As1 Hg1 K1 in P6$_3$/mmc, hexagonal | r²SCAN+rVV10 | formation energy -0.45 eV/atom
Br4 Ga1 Hg2 K1 in Fddd, orthorhombic | r²SCAN+rVV10 | formation energy -0.86 eV/atom
Cu1 Ni1 O8 S2 in P2$_1$/c, monoclinic | r²SCAN+U | formation energy -1.43 eV/atom
Pt4 Sn1 Sr1 in F$\bar{4}$3m, cubic | r2SCAN meta-GGA | formation energy -0.59 eV/atom
Au1 P1 Sb2 in Pmm2, orthorhombic | r2SCAN meta-GGA | formation energy 0.02 eV/atom
Pd2 Zn1 in Pnma, orthorhombic | r2SCAN meta-GGA | formation energy -0.48 eV/atom
In8 Ni7 Pr4 in Cmmm, orthorhombic | r2SCAN meta-GGA | formation energy -0.44 eV/atom
NiIrSn2 in Pnnm | r2SCAN meta-GGA | formation energy -0.26 eV/atom
silver gallium telluride in R3m, rhombohedral | r²SCAN+rVV10 | formation energy -0.20 eV/atom; vs observed: AgGaTe2 (I-42d): formation enthalpy = -140.2 kJ/mol
B6 Ce5 Fe2 in R$\bar{3}$m, rhombohedral | r2SCAN meta-GGA | formation energy -0.39 eV/atom
Sc6In2N in Fm-3m | r2SCAN meta-GGA | formation energy -0.83 eV/atom
Ce1 Na2 Np1 Se4 in P2/m, monoclinic | r²SCAN+rVV10 | formation energy -1.84 eV/atom
Ca1 Ni1 Si2 in Cmcm, orthorhombic | r2SCAN meta-GGA | formation energy -0.61 eV/atom
yttrium dialuminide in P6$_3$/mmc, hexagonal | r2SCAN meta-GGA | formation energy -0.57 eV/atom; vs observed: YAl2 (Fd-3m): formation enthalpy = -160.4 kJ/mol (Calvet calorimetry)
K2 Li1 P1 Se4 in Fddd, orthorhombic | r²SCAN+rVV10 | formation energy -0.94 eV/atom
Ba8AsP3I4 in R-3m | r²SCAN+rVV10 | formation energy -1.72 eV/atom